[r2SCAN] Pa3Ge (Pm-3m): shear modulus = 59 GPa, elastic modulus (E) = 152 GPa
[r2SCAN+rVV10] AgInSe2 (R-3m): shear modulus = 21 GPa, elastic modulus (E) = 58 GPa
[r2SCAN+rVV10] BeAl2SiN4 (#121): shear modulus = 149 GPa, elastic modulus (E) = 365 GPa
[r2SCAN] Fe5Co6Ga (#71): shear modulus = 117 GPa, elastic modulus (E) = 295 GPa
[r2SCAN] AlTi36N40 (#75): shear modulus = 193 GPa, elastic modulus (E) = 470 GPa
[r2SCAN] SnTa3S6 (P63/mcm): shear modulus = 47 GPa, elastic modulus (E) = 115 GPa
[r2SCAN] Ti2Ta3Hg2C4 (#164): shear modulus = 96 GPa, elastic modulus (E) = 245 GPa
[r2SCAN] PdAl3 (#63): shear modulus = 35 GPa, elastic modulus (E) = 95 GPa
[r2SCAN] C15 CaAl2 (Fd-3m): shear modulus = 47 GPa, elastic modulus (E) = 112 GPa [experiment: Young's modulus = 85.5 GPa (nanoindentation)]
[r2SCAN] RaMg2As2 (P-3m1): shear modulus = 35 GPa, elastic modulus (E) = 84 GPa
[r2SCAN] Ba2SnB6O12 (#148): shear modulus = 21 GPa, elastic modulus (E) = 54 GPa
[r2SCAN] Zr2Te (P4/nmm): shear modulus = 32 GPa, elastic modulus (E) = 76 GPa
[r2SCAN] OsPd8Au3Sn12 (#10): shear modulus = 29 GPa, elastic modulus (E) = 81 GPa
[r2SCAN] EuZn7V16O48 (C2/m): shear modulus = 39 GPa, elastic modulus (E) = 98 GPa
[r2SCAN+rVV10] Pt2B (#164): shear modulus = 56 GPa, elastic modulus (E) = 156 GPa
[r2SCAN] Ta3Ga7Al2 (#12): shear modulus = 100 GPa, elastic modulus (E) = 245 GPa
[r2SCAN] WNi6Sb (#11): shear modulus = 76 GPa, elastic modulus (E) = 204 GPa
[r2SCAN+U] Mg24CrV5O30 (#2): shear modulus = 97 GPa, elastic modulus (E) = 244 GPa
[r2SCAN] Ti2TaRe5N12 (#38): shear modulus = 155 GPa, elastic modulus (E) = 382 GPa
[r2SCAN] GaAlO3 (#161): shear modulus = 132 GPa, elastic modulus (E) = 336 GPa
[r2SCAN] NiIrP (P4/nmm): shear modulus = 96 GPa, elastic modulus (E) = 254 GPa
[r2SCAN] LiAlSnTa2WO12 (#113): shear modulus = 85 GPa, elastic modulus (E) = 217 GPa
[r2SCAN+U] TiVSbO6 (#102): shear modulus = 101 GPa, elastic modulus (E) = 264 GPa
[r2SCAN+rVV10] K2Ba4C12H7 (#164): shear modulus = 49 GPa, elastic modulus (E) = 119 GPa
[r2SCAN] Ta5Au4C3 (#156): shear modulus = 84 GPa, elastic modulus (E) = 222 GPa
[r2SCAN] Ca2Zr3Ge4 (#92): shear modulus = 53 GPa, elastic modulus (E) = 134 GPa
[r2SCAN] NaLi5Ni6Sn6 (#11): shear modulus = 29 GPa, elastic modulus (E) = 77 GPa
[r2SCAN] Li23Zr12N23 (#146): shear modulus = 111 GPa, elastic modulus (E) = 263 GPa
[r2SCAN] Cs2SrP2O6 (#166): shear modulus = 32 GPa, elastic modulus (E) = 82 GPa
[r2SCAN+rVV10] BeGaPTe (R3m): shear modulus = 49 GPa, elastic modulus (E) = 119 GPa
[r2SCAN+rVV10] LiIn2Ga2As3Se2 (I-4m2): shear modulus = 26 GPa, elastic modulus (E) = 67 GPa
[r2SCAN] NaTcO3 (#62): shear modulus = 96 GPa, elastic modulus (E) = 236 GPa